Calculated properties

trigonal Cs2PbF6 in #164 (at p = 6 GPa) was studied in GGA-PBEsol (remark: without LO-TO splitting), where its highest Γ-point phonon frequency equals 514 1/cm. Within GGA-PBEsol, PdIrGeSi in P4mm (remark: without LO-TO splitting) is found to have a highest Γ-point phonon frequency of 368 1/cm. Within HSE, tetragonal CuZn2WAs4 in #121 (remark: without LO-TO splitting) is found to have a highest Γ-point phonon frequency of 268 1/cm. Within GGA-PBEsol, rhombohedral Nb2CSb in #166 (remark: without LO-TO splitting) is found to have a highest Γ-point phonon frequency of 651 1/cm. Within optB88-vdW, half-Heusler HfPtGe in #216 (uniaxially strained by +1.2% along [001]) (remark: without LO-TO splitting) is found to have a highest Γ-point phonon frequency of 180 1/cm. CuCd2InSe4 in Cm (+1% biaxial strain in the (010) plane) was studied in SevenNet-0 (machine-learned potential) (remark: without LO-TO splitting), where its highest Γ-point phonon frequency equals 182 1/cm. triclinic H3F2 in #1 (at p = 4.5 GPa) was studied in HSE06+D3(BJ) (remark: without LO-TO splitting), where its highest Γ-point phonon frequency equals 4445 1/cm. tetragonal SnSi5 in #119 (at p = 1.5 GPa) was studied in GGA-PBEsol (remark: without LO-TO splitting), where its highest Γ-point phonon frequency equals 486 1/cm. hexagonal ZnZr3 in #187 was studied in HISS+SOC (remark: without LO-TO splitting), where its highest Γ-point phonon frequency equals 190 1/cm. Within r²SCAN, fct iron platinum (uniaxially strained by +3% along [100]) (remark: without LO-TO splitting) is found to have a highest Γ-point phonon frequency of 235 1/cm. Within PET-MAD-S 1.6 (machine-learned potential), tetragonal RhPt4Al5 in #83 (remark: without LO-TO splitting) is found to have a highest Γ-point phonon frequency of 366 1/cm. tetragonal AuCu3Zn4 in #123 was studied in r²SCAN (remark: without LO-TO splitting), where its highest Γ-point phonon frequency equals 209 1/cm. Experiment gives unstrained Ba2ZnWO6 (Fm-3m) a highest zone-centre phonon of 822 cm⁻¹ (powder, Raman). Within r²SCAN, Ba2ZnWO6 in Fm-3m (+1.2% biaxial strain in the (110) plane) (remark: without LO-TO splitting) is found to have a highest Γ-point phonon frequency of 801 1/cm. orthorhombic SnPtO4 in #65 was studied in GGA-PBEsol (remark: without LO-TO splitting), where its highest Γ-point phonon frequency equals 769 1/cm. tetragonal TiAu2 in #139 was studied in MACE-MPA-0 (machine-learned potential) (remark: without LO-TO splitting), where its highest Γ-point phonon frequency equals 201 1/cm. As measured, MoTe2 (P63/mmc) has a highest zone-centre phonon of 290 cm⁻¹ (micro-Raman). Within r2SCAN+rVV10, 2H-molybdenum(IV) telluride in #194 (remark: without LO-TO splitting) is found to have a highest Γ-point phonon frequency of 292 1/cm.